Compound  Space group  System  Functional  Remark  Result  measured
Sr2CuF6  Cmce, orthorhombic  -  r²SCAN+U  -  formation energy per atom -3.5 eV/atom  -
CaY2O  R-3m, rhombohedral  -  DFT (PBEsol)  -  shear modulus 20.7 GPa; modulus of elasticity in tension 55 GPa  -
Mn3Pd7  C2/m, monoclinic  -  r2SCAN meta-GGA  -  K0 157 GPa  -
Rh2CrSn  I4/mmm, tetragonal  -  OFR2  -  average volume per atom 15 A^3/atom  -
NiNb3S6  P6322, hexagonal  -  r2SCAN meta-GGA  -  average volume per atom 17 A^3/atom  volume 17.12 Å³/atom (diffraction)
YCoNi  Imma, orthorhombic  -  r2SCAN meta-GGA  -  shear modulus 35 GPa; modulus of elasticity in tension 96 GPa  -
Na13Pb2  P-1  (212) surface  r2SCAN meta-GGA  -  surface energy per unit area 0.3 J/m²  -
ScIn  P4/mmm  (110) surface  r2SCAN meta-GGA  -  surface energy per unit area 1.1 J/m²  -
SrAg10Al2  Fmmm  -  r2SCAN meta-GGA  -  K0 85 GPa  -
CoRh2  Cm, monoclinic  -  r2SCAN meta-GGA  -  magnetic moment per atom 1.1 μB/atom  -
Co5Al  P-62m, hexagonal  -  r2SCAN meta-GGA  -  shear modulus 79 GPa; modulus of elasticity in tension 210 GPa  -
FeCo6  R-3, rhombohedral  -  r2SCAN meta-GGA  -  average volume per atom 11 A^3/atom  -
HfIrZn  Pnma, orthorhombic  -  r2SCAN meta-GGA  -  magnetic moment per atom 0.0 μB/atom  -
Bi7Ta3O18  P1  -  an optimally tuned hybrid (PBE-based, with a spin-orbit correction)  -  theoretical difference between the minimum direct gap and the fundamental gap with the optimally tuned hybrid functional 0.16 eV  -
LiV3O3F7  P1, triclinic  -  derived from the RPA on the spins' coupling (on r²SCAN+U's orbitals)  too small to rank the orders  EFM − E_AFM for the lowest antiparallel configuration (RPA) 4.8 meV per magnetic atom  -
tetragonal NiZn  -  -  PBEsol+DMFT at 600 K with a fixed double counting  -  DMFT magnetic-ion character of the band-edge states (lesser of the two edge values, 0 if there is no gap or a broad band defines it) 0.00 %  -
LiAu7Al2  I4/mmm, tetragonal  share: 50  HSE06 with 50% exact exchange  -  HSE06 band gap with 50% exact exchange 0.00 eV  -
Mn9Co4Ga11  C2/m, monoclinic  -  r2SCAN meta-GGA  the magnetic order is undecided  magnetic moment per atom 0.0 μB/atom  -
YMnGe2  Pbam, orthorhombic  -  r2SCAN meta-GGA  the magnetic order is undecided  magnetic moment per atom 0.9 μB/atom  -
B20 chromium monosilicide  -  -  r²SCAN+DMFT at 600 K with a fixed double counting  -  DMFT magnetic-ion character of the band-edge states (lesser of the two edge values, 0 if there is no gap or a broad band defines it) 0.00 %  -
Fe3GaAl2(103)  Pmmm, orthorhombic  -  r2SCAN meta-GGA  -  surface energy per unit area 1.9 J/m²  -
SnMoO2  C2/m  -  r2SCAN meta-GGA  -  K0 110 GPa  -
Mn2FeSbO6  R3, rhombohedral  -  r²SCAN+U  -  largest atom-resolved magnetic moment 4.17 μ_B; magnetization 0.51 T; energy of the lowest non-ferromagnetic order relative to the ferromagnetic state -99 meV per magnetic atom  Mn2FeSbO6 (ilmenite-type, Fe/Sb disordered, R-3): saturation moment per atom 0.435 μB (ceramic, 10 K, SQUID magnetometry)
SrZn(CO3)2  R-3, rhombohedral  -  HSE06 hybrid DFT  -  K_HSE06 91 GPa; G_HSE06 33 GPa; Young's modulus calculated with HSE06 87 GPa  -
Ba4In6O13  Iba2, orthorhombic  -  HSE06 hybrid DFT  -  formation energy per atom -2.0 eV/atom  -
Ta2WRe(110)  Fm-3m, cubic  -  r2SCAN meta-GGA  -  work function φ 4.7 eV  -
Ca2VO3  P-3m1, trigonal  gap: HSE06, wavelength: 589, thickness: 500  r²SCAN+U with independent particles and HSE06's gap, where absorption reaches 1 per μm  0.30 eV above the gap  absorption onset (α = 1 μm⁻¹) 3.43 eV  -
C3H9O3NS  P212121  -  G0W0@r²SCAN  -  theoretical min. direct gap (G0W0, incl. SOC) 9.37 eV; theoretical energy difference between the lowest direct and fundamental quasiparticle gaps (G₀W₀ including spin–orbit coupling) 0.00 eV  -
W3Mo(110)  Fm-3m, cubic  -  r2SCAN meta-GGA  -  work function φ 4.8 eV  -
Zn3BeSe4  I-42m  -  HSE06 hybrid DFT  -  theoretical smallest direct gap 3.04 eV  -
FeRhS4  P21/c, monoclinic  -  r2SCAN meta-GGA  -  formation energy per atom -0.5 eV/atom  -
PbTi2O6  C2/m  (110) surface  r2SCAN meta-GGA  -  surface energy per unit area 0.9 J/m²  -